Computed values

compound  symmetry  system  method  computed energy band gap [eV]  experiment
vacancy-ordered double perovskite Cs2TiCl6  -  at 1.5 GPa  PBE0  4.32  Cs2TiCl6 (Fm-3m): optical gap = 2.54 eV (film, optical absorption onset)
Co1 Ni3 Si4  R3  +2% uniaxial strain along [0001]  rev-vdW-DF2  0.00  -
Ru4Pt  P-3m1  -3% biaxial strain in the (0001) plane, other dimensions held  DFT-r2SCAN  0.00  -
Al1 Ga1 In2 P4  P-4m2  +0.5% biaxial strain in the (001) plane  GW (G0W0@PBE)  1.94  unstrained Al0.25Ga0.25In0.5P (alloy, F-43m): band gap = 2.25 eV (disordered alloy, at direct-indirect crossover composition)
alpha-Si3N4  -  -0.8% biaxial strain in the (0001) plane  GFN1-xTB (tight binding)  4.93  unstrained Si3N4 (P31c): optical gap = 5.6 eV (powder, diffuse reflectance edge)
Cl6 K3 P1  Fm-3m  -  DFT-HSE06  3.85  -
Cu2 In1 O4 Sc1  C2/m  -3% biaxial strain in the (001) plane  B3LYP  3.13  -
LiBiO3  R-3c  -  PBE0@PBE  2.42  LiBiO3 (Pccn): optical gap = 1.8 eV (diffuse reflectance)
Nb2Mo2S5Se3  -  sheet, +2% biaxial strain in its plane  GFN1-xTB (tight binding)  0.00  -
Hf1 La1 Na1 O6 Sn1  I-4  -0.8% uniaxial strain along [110]  DFT-r2SCAN  4.83  -
Ga1 In1 O6 Y2  P-6m2  -  DFT (LDA)  2.26  -
Se1 Zn1  P63mc  -  HSE06@PBE  2.38  Se1 Zn1 (F-43m): band gap = 2.58 eV (298 K)
Hf1 S2  P63mc  -  DFT (LDA)  0.83  Hf1 S2 (phase not stated): band gap = 2.0 eV (bulk)
InGa2N3  P63mc  -  HSE06@PBE  1.49  -
Al2 Se1 Te1  R3m  -  r2SCANh  1.73  -
Ga1 In1 P2  P3m1  -  HSE06@PBE  1.44  Ga0.5In0.5P (alloy, F-43m): band gap = 1.9 eV (298 K, direct, random alloy (disordered Ga/In))